DFT results

Calculations on Sb4S4BrI3 (Pm) with DFT-LDA (remark: doubtful: it includes the strain energy of another functional's geometry) yield an E$_{form}$ of -0.59 eV per atom. Calculations on HfN$_6$TiZr$_4$ (#8) (-2.4% biaxial strain in the (100) plane) with optB88-vdW yield an electronic density of states near the Fermi level (within about 0.4 eV) of 0.303 states/eV per atom. Calculations on Cu3Au-type Pt$_3$V with DFT (PBEsol) yield a K$_0$ of 276 GPa. Calculations on Al$_3$AsPSb (#156) with PET-OMAD-S+D3(BJ) (machine-learned potential) yield a lowest ω$_{opt}$(Γ) (< 0 if imaginary) of 50.52 cm-1. With DFT (PBEsol), we obtain for AuCoIn2Sn6 (C2) an E$_{form}$ of -0.12 eV per atom. With PET-OMat-S (machine-learned potential), we obtain for hexagonal CrSi$_2$ an isotropic shear modulus μ (Hill approximation) of 137.5 GPa, a Hill Young's modulus E$_H$ of 334.9 GPa, an elastic constant C$_{11}$ of 388.3 GPa, an elastic constant C$_{12}$ of 79.33 GPa, an elastic constant C$_{13}$ of 123.2 GPa and an elastic constant C$_{33}$ of 353.3 GPa. Measurements on CrSi2 (P6422) find a shear modulus of 147 GPa, a Young's modulus of 347 GPa, a C11 of 372.2 GPa (single crystal), a C12 of 45.3 GPa (single crystal), a C13 of 82.6 GPa (single crystal) and a C33 of 385.2 GPa (single crystal). With DFT (PBEsol), we obtain for Mn3Pd (P-6m2) (remark: doubtful) a net magnetic moment μ of 0.39 μB per atom. With revPBE+D3(BJ), we obtain for cinnabar (HgS) (#154) (-2% biaxial strain in the (0001) plane) an electron effective mass of 0.64 m0. In the lab, unstrained HgS (sphalerite, F-43m) shows an electron mass of 0.045 m_e. With DFT (PBEsol), we obtain for AgAuCu$_2$ (#123) (remark: doubtful) a mean carrier speed at the Fermi energy of 8.699 10⁵ m/s. Calculations on delafossite CuYO2 (R-3m) with DFT (PBE) yield a mean atomic volume of 15.7 Å^3/atom. With DFT-LDA, we obtain for ordered ZnS$_{0.875}$Se$_{0.125}$ (#156) (+2% uniaxial strain along [0001]) a strain energy per atom of 2.685 meV atom⁻¹ and a uniaxial normal stress (compression negative) of 2.577 GPa. Calculations on ordered InP$_{0.6}$As$_{0.4}$ (#8) (-2.4% uniaxial strain along [010]) with DFT (PBEsol) yield a strain energy per atom of 3.915 meV atom⁻¹ and a uniaxial normal stress (compression negative) of -2.002 GPa. With SevenNet-l3i5 (machine-learned potential), we obtain for BiKTe$_2$ (#166) (+0.8% biaxial strain in the (0001) plane) a strain energy per atom of 0.658 meV atom⁻¹ and a mean in-plane normal stress in the tension-positive convention of 0.346 GPa. With DFT (PBEsol), we obtain for ordered In$_{0.5}$Ga$_{0.5}$AlO$_3$ (#8) (-1.5% biaxial strain in the (010) plane) a mean atomic volume of 10.6 Å^3/atom. With EAM (force field), we obtain for Co2NiAg (P3m1) (-1% uniaxial strain along [0001]) a strain energy per atom of 0.724 meV atom⁻¹ and a uniaxial normal stress (compression negative) of -1.826 GPa. Calculations on BeCdSi2P4 (I-4) (at a pressure of 16 GPa) with HSE06@PBE yield a calculated energy band gap of 1.76 eV. Calculations on ordered MoSSe$_{0.5}$Te$_{0.5}$ (#156) (-1.2% biaxial strain in the (0001) plane) with HSE06 hybrid DFT yield a calculated lowest direct bandgap of 0.883 eV. With MACE-MPA-0 (machine-learned potential), we obtain for SbSmTe (#129) (+2% biaxial strain in the (110) plane) a mean atomic volume of 30.5 Å^3/atom. With DFT (PBE), we obtain for CoMnPd$_2$ (#47) (+1% uniaxial strain along [001]) a longest center-to-vertex distance in the Mn coordination polyhedron of 2.771 Å and an average transverse strain of -0.268 %. With DFT (PBE), we obtain for Co2SnSi (Imm2) (-2% biaxial strain in the (100) plane) a lattice parameter along the a axis of 5.167 Å, a b lattice parameter of 7.810 Å, a c of 8.628 Å, a density ρ of 7.572 g cm⁻³, a mean nearest-neighbour (NN) spacing of 2.392 Å and a smallest first-neighbour distance of tin of 2.476 Å. With DFT (PBE), we obtain for CoF$_6$K$_2$Ni (#123) (remark: doubtful: a missing or small moment may come from starting with too little spin, or none) a mean atomic volume of 13.1 Å^3/atom. With SevenNet-l3i5 (machine-learned potential), we obtain for AgCo (#187) (remark: without LO-TO splitting) an ω$_{max}$(Γ) of 238 cm-1. Calculations on BaHg$_2$P$_2$ (#139) with DFT (PBEsol) yield a mean atomic volume of 24.2 Å^3/atom. Calculations on trigonal GeSb$_4$Te$_7$ with DFT-LDA yield a calculated energy band gap of 0.00 eV. In the lab, GeSb4Te7 (amorphous) shows an optical gap of 0.5 eV (film, optical transmission). With r2SCAN+SOC, we obtain for CNNbW (#25) (remark: doubtful: it includes the strain energy of another functional's geometry) an E − E(Cm ordering) of -5.082 meV atom⁻¹. With DFT (PBEsol), we obtain for ClTl (#63) a mean atomic volume of 29.0 Å^3/atom. Measurements on ClTl (Pm-3m) find a volume of 29.68 Å³/atom (diffraction). With DFT (PBE), we obtain for AlB2-type B$_2$Sc a lowest ω$_{opt}$(Γ) (< 0 if imaginary) of 413.8 cm-1. With DFT (PBEsol), we obtain for cristobalite-type GeO$_2$ (#92) a calculated lowest direct bandgap of 3.061 eV. When GeO2 (rutile, P42/mnm) is measured, the band gap is 4.68 eV. Calculations on N$_2$VZr (#164) with DFT (PBEsol) (remark: without LO-TO splitting) yield an ω$_{max}$(Γ) of 575 cm-1. With DFT (PBE), we obtain for ClH$_2$Na$_2$Sb (#6) (at 1 GPa) (remark: doubtful) an electron effective mass of 0.13 m0. Calculations on Au$_2$EuSn (#225) (+2.4% biaxial strain in the (110) plane, other dimensions held) with DFT (PBEsol) (remark: doubtful) yield an electronic density of states near the Fermi level (within about 0.2 eV) of 1.070 states/eV per atom and a spin polarisation in the vicinity of the Fermi level of 64.68 %. With AM05, we obtain for As$_6$GaIn$_5$ (#8) (+3.6% biaxial strain in the (001) plane, other dimensions held) a strain energy per atom of 27.74 meV atom⁻¹ and a mean in-plane normal stress in the tension-positive convention of 4.075 GPa.